Simulation summary

inverse perovskite Ba3PbO; GGA-PBE (remark: doubtful); lattice constant a 5.512 Å; mean distance to the nearest neighbour 2.985 Å; mean distance from Ba to its 2 nearest neighbours 2.756 Å [experiment: a = 5.489 Å (single crystal, 295 K, single-crystal X-ray diffraction)]
SiGe3 (space group P3m1), Bi substituting for Si (site 2 of 2), under -0.75% of biaxial strain in the (0001) plane, 12.5% Bi; r²SCAN; calculated gap between filled and empty levels 0.000 eV
titanium dioxide-II, palladium on the titanium site (PdTi), 1 of 8 replaced; GGA-PBEsol; substitution energy 8.38 eV
δ-hafnium nitride(001) surface, 11.2 Å thick film; SevenNet-l3i5 (machine-learned potential); surface energy 1.46 J/m²